Task: estimate the r²SCAN result for HfNbTa2C4 in P2/m.
Answer: density of states N(E) averaged over approximately EF ± 0.2 eV 0.311 states/eV per atom

Q: What does r2SCAN+SOC give for WAl3 in P4/mmm (remark: doubtful)?
A: The density of states N(E) averaged over approximately EF ± 0.2 eV is 0.439 states/eV per atom and the average vF is 5.698 10⁵ m/s.

Task: estimate the GGA-PBEsol result for BaNiRhP2 in I-4m2.
Answer: density of states N(E) averaged over approximately EF ± 0.2 eV 0.850 states/eV per atom

Task: estimate the WC result for BaCo2Ge2 in I4/mmm.
Answer: density of states N(E) averaged over approximately EF ± 0.2 eV 0.390 states/eV per atom

Q: What does r2SCAN+SOC give for La4PAsBiSb in P2/m?
A: The density of states N(E) averaged over approximately EF ± 0.2 eV is 0.118 states/eV per atom.

Q: What does vdW-DF3-opt1 give for NiCuTe in F-43m?
A: The density of states N(E) averaged over approximately EF ± 0.2 eV is 0.522 states/eV per atom and the average vF is 5.888 10⁵ m/s.

Q: What does rev-vdW-DF2 give for TaSn in I4/mmm?
A: The density of states N(E) averaged over approximately EF ± 0.2 eV is 0.741 states/eV per atom and the average vF is 4.243 10⁵ m/s.

When unstrained Fe3Ga (Fm-3m) is measured, the ordered moment is 1.7 μB (for Fe).
Q: What does r²SCAN give for L12 Fe3Ga in Pm-3m (-2% biaxial strain in the (001) plane)?
A: The density of states N(E) averaged over approximately EF ± 0.2 eV is 0.404 states/eV per atom, the average vF is 3.572 10⁵ m/s, the spin polarization near the Fermi level is -42.01 %, the max. atomic spin moment ms is 2.601 μB, the strain energy is 4.425 meV/atom and the half-trace of the in-plane stress tensor (compression negative) is -3.137 GPa.

Task: estimate the TASK result for Al2LaInSi in I4mm.
Answer: density of states N(E) averaged over approximately EF ± 0.2 eV 0.321 states/eV per atom

Q: What does SCAN+rVV10 give for Sc2Y in I4/mmm?
A: The density of states N(E) averaged over approximately EF ± 0.2 eV is 1.834 states/eV per atom and the average vF is 2.335 10⁵ m/s.

Q: What does rMS-RPBEl give for Mg3Ca in Pm-3m (with the lattice vectors of Mg3Y)?
A: The density of states N(E) averaged over approximately EF ± 0.2 eV is 0.586 states/eV per atom.

Q: What does LAK give for Sc3Ir2Zn in P4/mmm (remark: doubtful)?
A: The density of states N(E) averaged over approximately EF ± 0.2 eV is 0.248 states/eV per atom.